{"compound": "MnO", "system": "(001)-cut slab, roughly 11 Å in thickness, outermost Mn sites occupied by Co", "method": "PW91", "electron work function [eV]": 3.77}
{"compound": "Y2Sc3N5", "space_group": "I4/mmm", "system": "(110) surface, 9.3 Å film", "method": "PW91", "remark": "doubtful: it includes the strain energy of another functional's geometry", "surface energy [J m⁻²]": 0.98}
{"compound": "rutile OsO2", "system": "O-site N (N(O)), substituted fraction x = 1/16", "method": "vdW-DF-C09", "electronic density of states near the Fermi level (within about 0.4 eV) [states/eV per atom]": 0.562}
{"compound": "In2Mn2O7", "space_group": "Fd-3m", "system": "neutral Mn vacancy, 44-atom cell", "method": "DFT-PBE", "net magnetic moment of the simulation cell (spin only) [Bohr magnetons]": 17, "largest single-site spin moment (m_max) [Bohr magnetons]": 2.759}
{"compound": "Sn3SeS5", "space_group": "R3", "method": "DFT-HSE06", "calculated E_gap [eV]": 1.86}
{"compound": "Ge2SiC", "space_group": "P3m1", "method": "DFT-PBE", "average volume per atom [Å³/atom]": 17.0}
{"compound": "MgGaAlO4", "space_group": "Imma", "method": "SCAN", "calculated width of the largest electronic gap close to E_F [eV]": 4.610, "calculated energy separation between the highest filled and lowest empty states [eV]": 4.610}
{"compound": "zinc-blende ZnS (110)", "system": "film thickness 17.1 Å", "method": "PET-OMat-S+D3(BJ) (machine-learned potential)", "surface energy [J m⁻²]": 0.69}
{"compound": "In2S3", "space_group": "R-3m", "observed": "In2S3 (I41/amd): density 4.63 g/cm³", "method": "r²SCAN+D3(BJ)", "a-axis length [Å]": 3.800, "lattice constant c [Å]": 26.86, "volumetric mass density [g/cm^3]": 4.832, "average nearest-neighbor distance [Å]": 2.572, "average interlayer distance d [Å]": 8.952}
{"compound": "AlNiO3", "space_group": "R-3", "method": "DFT-PBEsol", "ΔH_f [eV per atom]": -1.90}
{"compound": "FeB-type TiSi (100)", "space_group": "Pnma", "system": "film thickness 13.1 Å", "method": "DFT-r2SCAN", "electronic density of states near the Fermi level (within about 0.2 eV) [states/eV per atom]": 0.481}
{"compound": "ReMo3", "space_group": "P4/mmm", "method": "DFT-PBEsol", "K_0 [GPa]": 309}
{"compound": "ordered Sn0.5Ge0.5Se0.5Te0.5 (11-20)", "space_group": "R3m", "system": "film thickness 4.2 Å", "method": "HSE06@PBE", "calculated E_g (direct) [eV]": 1.339}
{"compound": "ordered BeSi0.5Ge0.5As2", "space_group": "I-4", "method": "DFT-PBE", "a-axis length [Å]": 5.414, "lattice constant c [Å]": 10.86}
{"compound": "Tl", "space_group": "P63/mmc", "system": "(11-20) surface, 5.2 Å film", "observed": "Tl (P63/mmc): work function 3.84 eV (compiled value for the polycrystalline element)", "method": "DFT-PBEsol", "electron work function [eV]": 3.83}
{"compound": "InAlZnSe4", "space_group": "I-4", "method": "DFT-r2SCAN", "calculated width of the largest electronic gap close to E_F [eV]": 2.101, "calculated energy separation between the highest filled and lowest empty states [eV]": 2.101}
{"compound": "Fe2PtPd", "space_group": "Cmmm", "method": "DFT-PBEsol", "K_0 [GPa]": 215}
{"compound": "rhombohedral WS2", "observed": "optical gap 2.07 eV (3R)", "method": "LDA (VWN)", "calculated E_gap [eV]": 0.83}
{"compound": "InGaAl2O6", "space_group": "R3", "system": "Zn substituting for Ga, 1 in 4", "method": "DFT (LDA)", "remark": "doubtful: it includes the strain energy of another functional's geometry", "energy of substitution [eV]": 2.88}
{"compound": "Ta6CN2", "space_group": "P312", "system": "neutral N vacancy (site 1 of 2), 27-atom cell, from the pure elements", "method": "DFT-PBEsol", "formation enthalpy [eV]": 4.06}
{"compound": "Ga5P4As", "space_group": "Imm2", "method": "PW91", "remark": "doubtful: it includes the strain energy of another functional's geometry", "ΔH_f [eV per atom]": -0.40}
{"compound": "KBrF6 (11-20)", "space_group": "R-3", "system": "film thickness 11.3 Å", "method": "DFT (LDA)", "remark": "doubtful: it includes the strain energy of another functional's geometry", "surface energy [J m⁻²]": 0.18}
{"compound": "BiSbSeTe2", "system": "sheet", "method": "DFT-PBE", "ionization potential (IP) [eV]": 5.19}
{"compound": "ordered In0.5Ga0.25Al0.25P (11-20)", "space_group": "P3m1", "system": "film thickness 8.1 Å", "method": "PET-MAD-S 1.6+D3(BJ) (machine-learned potential)", "surface energy [J m⁻²]": 0.82}